r²SCAN run on Sr6P3N in R-3, rhombohedral finished: calculated band gap = 1.20 eV
an optimally tuned hybrid with spin-orbit coupling run on InPS4 in I-4, tetragonal finished: calculated band gap = 4.21 eV [expt.: band gap 3.44 eV]
HSE06 run on Cs2LiSbCl6 in Fm-3m, cubic finished: calculated band gap = 3.76 eV
HSE06 run on ScSbTe3 in R3m, rhombohedral finished: calculated band gap = 0.93 eV
HSE06 run on RaBiO2Br in Cmcm, orthorhombic finished: calculated band gap = 4.08 eV
an optimally tuned hybrid with spin-orbit coupling run on OsSbTe in P2_1/c, monoclinic finished: calculated band gap = 1.05 eV
HSE06 run on Sr2V3O9 in Cc, monoclinic finished: calculated band gap = 3.22 eV
HSE06 run on strontium orthosilicate (Sr2SiO4) in P-3m1, trigonal finished: calculated band gap = 3.93 eV
HSE06 run on ordered Hg0.5Cd0.25Zn0.25S in I-42m, tetragonal finished: calculated band gap = 1.40 eV
TASK run on strontium pyroniobate (Sr2Nb2O7) in Cmcm, orthorhombic finished: calculated band gap = 3.27 eV [expt.: Sr2Nb2O7 (layered perovskite, Cmc21): band gap 3.87 eV (powder, UV-vis diffuse reflectance spectroscopy)]
HSE06 run on Ca3BN3 in P4/mmm finished: calculated band gap = 1.35 eV
DD-RSH-CAM with spin-orbit coupling run on alpha-zinc pyrovanadate finished: calculated band gap = 5.81 eV